DFT results

monoclinic VSn2S2Se4 (space group C2/m), in the unit cell of TaSn2S2Se4; rev-vdW-DF2; magnetic moment 0.1 μ_B/atom
orthorhombic Cu2ZnSiS4 (space group Pmn2_1), [001] axis strained uniaxially by -0.75%; DD-r2SCANH; theoretical Eg (direct) 2.807 eV; median optical transition energy 7.327 eV [lab value: unstrained Cu2ZnSiS4 (wurtz-stannite, Pmn21): smallest direct gap = 3.32 eV (300 K)]
orthorhombic Au3Cu (space group Pmmn); HSE; bulk elastic modulus 140 GPa
hexagonal ordered TaW0.5Mo0.5Se4 (space group P-6m2), [11-20] axis strained uniaxially by +1.6%; HSE06+D3(BJ); theoretical VBM–CBM gap 0.0 eV
hexagonal MnNiSn (space group P6_3/mmc); HSE; density of states within about 0.2 eV of the Fermi energy 0.274 states/eV per atom; spin polarization near the Fermi level -27.92 %; maximum local spin moment 4.129 μ_B
Li7Nb12N24 (space group P-1); GGA-PBEsol; theoretical VBM–CBM gap 0.0 eV
LiScPdGe (space group P-43m), -1% biaxial strain in the (111) plane; PET-MAD-S 1.6 (machine-learned potential); atomic volume 16 Å3/atom
Mn2RuInN (space group P4/mmm); SevenNet-l3i5 (machine-learned potential); C44 38.08 GPa; Poisson's ratio from the Hill-averaged bulk and shear moduli 0.375; aggregate compressional wave velocity VP 6.407 km s⁻¹; S-wave velocity of the polycrystalline material 2.868 km s⁻¹; Debye characteristic temperature from elastic data 409.1 K
hexagonal Mg2PtAl (space group P6_3/mmc); EAM (force field) (remark: without LO-TO splitting); top zone-centre optical mode 288 cm-1
YHfGe (space group P4/nmm); r²SCAN; C33 177.7 GPa; C44 55.16 GPa; Poisson's ratio from the Hill-averaged bulk and shear moduli 0.259; aggregate compressional wave velocity VP 4.437 km s⁻¹; S-wave velocity of the polycrystalline material 2.529 km s⁻¹; Debye characteristic temperature from elastic data 295.1 K
monoclinic SiS2 (space group C2); r²SCAN; atomic volume 28 Å3/atom [lab value: SiS2 (I-42d): volume = 21.34 Å³/atom (diffraction)]
orthorhombic V2ZnO (space group Cmcm); r²SCAN; density of states within about 0.2 eV of the Fermi energy 0.528 states/eV per atom